r²SCAN gives KRbLi2Cd2O4 (Cm, No. 8) an average high-frequency dielectric constant of 3.695 and a directionally averaged long-wavelength refractive index of 1.922.
PBEsol gives NaLa2TaO6 (R3) an average high-frequency dielectric constant of 4.455, a directionally averaged long-wavelength refractive index of 2.111 and a birefringence n∥ − n⊥ relative to the optic axis of -0.060.
PBEsol predicts that MgCd4S2Se3 (R3m, No. 160) (ε = -4.5% along [0001], all other strain components zero) (remark: doubtful) has an average high-frequency dielectric constant of 6.671 and a directionally averaged long-wavelength refractive index of 2.583.
r2SCAN+D3(BJ)-ATM predicts that Cs2CdS2 (Ibam, No. 72) (-0.8% equibiaxial strain in (010)) has an average high-frequency dielectric constant of 3.779 and a directionally averaged long-wavelength refractive index of 1.944.
PBEsol gives Lu6WO12 (R-3, No. 148) an average high-frequency dielectric constant of 4.824, a directionally averaged long-wavelength refractive index of 2.196 and a birefringence n∥ − n⊥ relative to the optic axis of -0.048.
PBEsol gives AlO (Immm, No. 71) an average high-frequency dielectric constant of 4.782 and a directionally averaged long-wavelength refractive index of 2.187.
r2SCAN+D3(BJ)-ATM gives In2GaAl2P5 (I-4m2, No. 119) an average high-frequency dielectric constant of 8.586 and a directionally averaged long-wavelength refractive index of 2.930.
r²SCAN gives NaAgC2N2 (R-3m, No. 166) an average high-frequency dielectric constant of 2.979, a directionally averaged long-wavelength refractive index of 1.726 and a birefringence n∥ − n⊥ relative to the optic axis of 0.085.
r2SCAN+D3(BJ) predicts that In3Ga2P2Sb3 (C2, No. 5) (remark: doubtful) has an average high-frequency dielectric constant of 12.83 and a directionally averaged long-wavelength refractive index of 3.582.
BLYP predicts that Al2GaPO7 (Cm, No. 8) has an average high-frequency dielectric constant of 2.986 and a directionally averaged long-wavelength refractive index of 1.728.
r²SCAN predicts that CdZn3SeTe3 (Amm2, No. 38) (+1% equibiaxial strain in (010)) (remark: doubtful) has an average high-frequency dielectric constant of 7.532 and a directionally averaged long-wavelength refractive index of 2.744.
r2SCAN+D3(BJ)-ATM gives KNa2POS3 (Cm) (+1.5% biaxial strain in the (001) plane) an average high-frequency dielectric constant of 3.198 and a directionally averaged long-wavelength refractive index of 1.788.
PBEsol gives Ag3PS4 (Pmn21) (-0.5% biaxial strain in the (100) plane) (remark: doubtful) an average high-frequency dielectric constant of 7.882 and a directionally averaged long-wavelength refractive index of 2.808.
PBEsol gives SbF3 (Cmcm) an average high-frequency dielectric constant of 3.442 and a directionally averaged long-wavelength refractive index of 1.855. In experiments on SbF3 (Ama2), the refractive index is 1.629 (powder, at 589 nm, greatest principal value, grain immersion in white light).
r2SCAN+D3(BJ)-ATM predicts that SrCa3Te2S2 (Cmmm, No. 65) has an average high-frequency dielectric constant of 5.209 and a directionally averaged long-wavelength refractive index of 2.282.
LDA gives Rb2CaCl2Br2 (I4/mmm, No. 139) an average high-frequency dielectric constant of 2.722, a directionally averaged long-wavelength refractive index of 1.650 and a birefringence n∥ − n⊥ relative to the optic axis of 0.017.
PBEsol predicts that Ba2SrAs2 (P-3m1) (remark: doubtful) has an average high-frequency dielectric constant of 10.13 and a directionally averaged long-wavelength refractive index of 3.183.
PBEsol gives Rh4Bi4SeS3 (R3, No. 146) (remark: doubtful) an average high-frequency dielectric constant of 30.57 and a directionally averaged long-wavelength refractive index of 5.529.
PBEsol predicts that CaPb4S5 (Immm, No. 71) (remark: doubtful) has an average high-frequency dielectric constant of 13.44 and a directionally averaged long-wavelength refractive index of 3.666.
PBEsol gives CsRb3AuI2Cl (Pm, No. 6) an average high-frequency dielectric constant of 3.012 and a directionally averaged long-wavelength refractive index of 1.735.
PBEsol predicts that Ag5BrI4 (I4/mmm, No. 139) (+2% equibiaxial strain in (110), other strain components zero) has an average high-frequency dielectric constant of 7.654 and a directionally averaged long-wavelength refractive index of 2.767.
r²SCAN predicts that NaGeCl3 (R3c, No. 161) has an average high-frequency dielectric constant of 2.712, a directionally averaged long-wavelength refractive index of 1.647 and a birefringence n∥ − n⊥ relative to the optic axis of -0.030.
r²SCAN predicts that Cs2KLa3Te6 (C2/m, No. 12) has an average high-frequency dielectric constant of 5.447 and a directionally averaged long-wavelength refractive index of 2.334.
PBEsol gives Pb2CdS2Se (Cm, No. 8) (+3% equibiaxial strain in (001)) (remark: doubtful) an average high-frequency dielectric constant of 13.71 and a directionally averaged long-wavelength refractive index of 3.702.